DFT results

Formula & Space group & System & expt. & Method & Remark & Result \\
\hline
GeO$_{6}$PbZr$_{2}$ & P4/mmm & - & - & GGA-PBEsol & - & ρ 6.656 g cm⁻³; mean nearest-neighbor separation 2.219 Å; a-axis lattice constant 4.115 Å; lattice constant c 8.226 Å; mean distance d$_{avg}$ of the 6 nearest atoms from the Zr site 2.057 Å \\
As$_{2}$AuHgPb & Cm & - & - & GGA-PBEsol & - & ρ 10.61 g cm⁻³; mean nearest-neighbor separation 2.689 Å; a-axis lattice constant 11.73 Å; lattice parameter b 3.583 Å; lattice constant c 12.58 Å; β angle of the conventional unit cell 116.6 ° \\
Pb2MnZnO4 & P4/mmm & - & - & GGA-PBE & not the ground state & ρ 7.922 g cm⁻³; mean nearest-neighbor separation 2.096 Å; a-axis lattice constant 3.889 Å; lattice constant c 8.299 Å; mean distance d$_{avg}$ of the 2 nearest atoms from the Zn site 1.852 Å \\
Cd$_{2}$Se$_{3}$Sn$_{2}$Te & P4/mmm & - & - & r²SCAN & - & ρ 6.513 g cm⁻³; mean nearest-neighbor separation 2.963 Å; a-axis lattice constant 5.926 Å; lattice constant c 6.003 Å; mean distance d$_{avg}$ of the 6 nearest atoms from the Cd site 2.976 Å \\
CaCH2Se3Cl & C2/m & - & - & GGA-PBEsol & - & ρ 3.344 g cm⁻³; mean nearest-neighbor separation 1.829 Å; a-axis lattice constant 11.20 Å; lattice parameter b 9.379 Å; lattice constant c 7.672 Å; β angle of the conventional unit cell 126.4 ° \\
Fe$_{2}$GaMn & I4/mmm & - & - & GGA-PBEsol & - & ρ 8.766 g cm⁻³; mean nearest-neighbor separation 2.441 Å; a-axis lattice constant 3.987 Å; lattice constant c 5.635 Å; mean distance d$_{avg}$ of the 8 nearest atoms from the Ga site 2.441 Å \\
Al$_{2}$AsP & P$\bar{4}$m2 & - & - & GGA-PBEsol & - & ρ 3.070 g cm⁻³; mean nearest-neighbor separation 2.405 Å; a-axis lattice constant 3.943 Å; lattice constant c 11.12 Å; mean distance d$_{avg}$ of the 4 nearest atoms from the Al site 2.413 Å \\
CN$_{3}$Zr$_{4}$ & Pm$\bar{3}$m & biaxial ε$_{∥}$ = +2.4%, (001) plane & - & GGA-PBEsol & - & ρ 6.957 g cm⁻³; mean nearest-neighbor separation 2.272 Å; smallest first-neighbour distance of carbon 2.272 Å; longest C bond length in the first coordination shell 2.346 Å; perpendicular strain ε$_{⊥}$ along the (001) normal -0.832 % \\
C15 CaPd2 & Fd-3m & - & a = 7.652 Å (C15) & GGA-PBEsol & - & ρ 7.633 g cm⁻³; mean nearest-neighbor separation 2.844 Å; a-axis lattice constant 7.607 Å; mean distance d$_{avg}$ of the 16 nearest atoms from the Ca site 3.189 Å \\
CaCl2 & Fm-3m & - & CaCl2 (C35, Pnnm): density = 2.152 g/cm³ & GGA-PBEsol & - & ρ 2.529 g cm⁻³; mean nearest-neighbor separation 2.871 Å; a-axis lattice constant 6.631 Å; mean distance d$_{avg}$ of the 8 nearest atoms from the Ca site 2.871 Å \\
zinc tin nitride (ZnSnN$_{2}$) & P$\bar{6}$m2 & - & - & GGA-PBEsol & - & ρ 6.877 g cm⁻³; mean nearest-neighbor separation 2.096 Å; a-axis lattice constant 3.631 Å; lattice constant c 4.487 Å; mean distance d$_{avg}$ of the 5 nearest atoms from the Sn site 2.155 Å \\
Cu$_{5}$NiTi$_{4}$ & P4/mmm & - & - & GGA-PBEsol & - & ρ 7.063 g cm⁻³; mean nearest-neighbor separation 2.565 Å; a-axis lattice constant 3.067 Å; lattice constant c 14.20 Å; mean distance d$_{avg}$ of the 14 nearest atoms from the Cu site 2.764 Å \\
spinel copper(II) gallate & Fd$\bar{3}$m & - & density = 6.17 g/cm³ (spinel, X-ray density), a = 8.304 Å (spinel) & GGA-PBEsol & - & ρ 6.119 g cm⁻³; mean nearest-neighbor separation 1.975 Å; a-axis lattice constant 8.338 Å; mean distance d$_{avg}$ of the 4 nearest atoms from the Cu site 1.967 Å \\
V4MoN5 & R-3m & - & - & GGA-PBE & - & ρ 6.790 g cm⁻³; mean nearest-neighbor separation 2.061 Å; a-axis lattice constant 2.926 Å; lattice constant c 36.60 Å; mean distance d$_{avg}$ of the 6 nearest atoms from the V site 2.062 Å \\
titania (TiO$_{2}$) & P3$_{2}$21 & - & TiO2 (rutile, P42/mnm): density = 4.2 g/cm³ (specific gravity) & GGA-PBEsol & - & ρ 2.253 g cm⁻³; mean nearest-neighbor separation 1.806 Å; a-axis lattice constant 5.705 Å; lattice constant c 6.265 Å; minimum pair distance r$_{min}$ around Ti sites 1.806 Å \\
SbB2N3 & P-6m2 & - & - & PBE+D3(BJ) & - & ρ 4.274 g cm⁻³; mean nearest-neighbor separation 1.721 Å; a-axis lattice constant 2.728 Å; lattice constant c 22.35 Å; mean distance d$_{avg}$ of the 3 nearest atoms from the Sb site 2.011 Å \\
δ2-molybdenum mononitride & - & - & MoN (hexagonal): density = 9.18 g/cm³ (theoretical density) & GGA-PBEsol & - & ρ 9.244 g cm⁻³; mean nearest-neighbor separation 2.155 Å; a-axis lattice constant 2.897 Å; lattice constant c 5.435 Å; mean distance d$_{avg}$ of the 6 nearest atoms from the Mo site 2.155 Å \\
LiSbF6 & R-3 & - & a = 5.18, c = 13.6 Å (single crystal, single-crystal XRD) & GGA-PBEsol & - & ρ 3.290 g cm⁻³; mean nearest-neighbor separation 1.945 Å; a-axis lattice constant 8.692 Å; lattice constant c 5.617 Å; mean distance d$_{avg}$ of the 12 nearest atoms from the Li site 2.807 Å \\
Ag4AsCl & R-3m & - & - & GGA-PBEsol & - & ρ 7.843 g cm⁻³; mean nearest-neighbor separation 2.654 Å; a-axis lattice constant 4.628 Å; lattice constant c 18.56 Å; mean distance d$_{avg}$ of the 2 nearest atoms from the Cl site 2.719 Å \\
As$_{2}$Li$_{5}$NZr & P4/mmm & - & - & GGA-PBEsol & - & ρ 3.588 g cm⁻³; mean nearest-neighbor separation 2.240 Å; a-axis lattice constant 5.606 Å; lattice constant c 4.268 Å; mean distance d$_{avg}$ of the 2 nearest atoms from the Zr site 2.134 Å \\
Co$_{6}$FeNi & Pm & - & - & GGA-PBEsol & - & ρ 9.273 g cm⁻³; mean nearest-neighbor separation 2.439 Å; a-axis lattice constant 4.260 Å; lattice parameter b 2.451 Å; lattice constant c 8.150 Å; β angle of the conventional unit cell 99.94 ° \\
zinc-blende gallium(III) nitride & - & P = 1.5 GPa & GaN (zincblende, F-43m) at ambient pressure: density = 6.095 g/cm³ & rVV10 & - & ρ 5.873 g cm⁻³; mean nearest-neighbor separation 1.974 Å; minimum pair distance r$_{min}$ around Ga sites 1.974 Å \\
TiAlN2 & P3m1 & - & - & GGA-PBEsol & - & ρ 3.812 g cm⁻³; mean nearest-neighbor separation 1.922 Å; a-axis lattice constant 3.166 Å; lattice constant c 10.32 Å; mean distance d$_{avg}$ of the 4 nearest atoms from the Ti site 1.969 Å \\
FeLi$_{2}$Te$_{2}$ & P$\bar{4}$m2 & - & - & GGA-PBE & not the ground state & ρ 4.183 g cm⁻³; mean nearest-neighbor separation 2.726 Å; a-axis lattice constant 4.402 Å; lattice constant c 6.658 Å; mean distance d$_{avg}$ of the 4 nearest atoms from the Fe site 2.703 Å \\
Hf$_{7}$Si$_{8}$Zr & Pmmm & - & - & r²SCAN & - & ρ 9.225 g cm⁻³; mean nearest-neighbor separation 2.699 Å; a-axis lattice constant 3.865 Å; lattice parameter b 7.551 Å; lattice constant c 9.654 Å; mean distance d$_{avg}$ of the 12 nearest atoms from the Hf site 2.951 Å \\
AsGa$_{2}$Sb & Cm & - & - & GGA-PBEsol & - & ρ 6.769 g cm⁻³; mean nearest-neighbor separation 2.652 Å; a-axis lattice constant 5.943 Å; lattice parameter b 5.318 Å; lattice constant c 5.999 Å; β angle of the conventional unit cell 119.6 ° \\
MnP-type nickel monogermanide & - & - & a = 5.4, b = 3.45, c = 5.85 Å (powder, X-ray diffraction, on the paper's own axes) & GGA-PBE & - & ρ 7.936 g cm⁻³; mean nearest-neighbor separation 2.355 Å; a-axis lattice constant 5.398 Å; lattice parameter b 3.484 Å; lattice constant c 5.845 Å; mean distance d$_{avg}$ of the 10 nearest atoms from the Ni site 2.588 Å \\
Si$_{3}$Sn & Fmm2 & - & - & GGA-PBE & - & ρ 3.343 g cm⁻³; mean nearest-neighbor separation 2.433 Å; a-axis lattice constant 4.050 Å; lattice parameter b 9.706 Å; lattice constant c 10.26 Å; mean distance d$_{avg}$ of the 4 nearest atoms from the Sn site 2.610 Å \\
γ-GeTe & Pnma & - & GeTe (R3m): density = 6.14 g/cm³ & rev-vdW-DF2 & - & ρ 6.151 g cm⁻³; mean nearest-neighbor separation 2.906 Å; a-axis lattice constant 11.99 Å; lattice parameter b 4.227 Å; lattice constant c 4.265 Å; mean distance d$_{avg}$ of the 3 nearest atoms from the Te site 2.918 Å \\
O$_{6}$PbSr$_{2}$Zr & P4/mmm & - & - & GGA-PBE & - & ρ 6.285 g cm⁻³; mean nearest-neighbor separation 2.268 Å; a-axis lattice constant 4.230 Å; lattice constant c 8.413 Å; mean distance d$_{avg}$ of the 6 nearest atoms from the Zr site 2.095 Å \\
AgCs$_{2}$I$_{6}$In & Fm$\bar{3}$m & - & - & r²SCAN & - & ρ 4.920 g cm⁻³; mean nearest-neighbor separation 3.206 Å; a-axis lattice constant 11.91 Å; mean distance d$_{avg}$ of the 2 nearest atoms from the I site 2.976 Å \\
Ge$_{2}$N$_{4}$Sn & R3m & - & - & GGA-PBEsol & - & ρ 6.859 g cm⁻³; mean nearest-neighbor separation 1.985 Å; a-axis lattice constant 6.007 Å; lattice constant c 14.87 Å; mean first-shell distance at the Sn site 2.087 Å \\